Calculated properties

Heusler AlPd2Ti / HSEsol / average DOS within approximately ±0.2 eV of the Fermi level 0.646 states/eV per atom / average Fermi velocity 3.983 10⁵ m/s
Au9MnTa2 (space group P4/mmm) / DFT (r2SCAN) (remark: doubtful) / average volume per atom 17.6 Å3/atom
MoMnO4 (space group P4/nbm) / LAK (remark: not the ground state; doubtful: it includes the strain energy of another functional's geometry) / ΔH_f -2.24 eV per atom [experiment: MoMnO4 (C2/m): formation enthalpy -1190 kJ/mol (298 K, thermochemical tables)]
Tl5Ag (space group P4/mmm) / DFT (PBEsol) / ΔH_f 0.06 eV per atom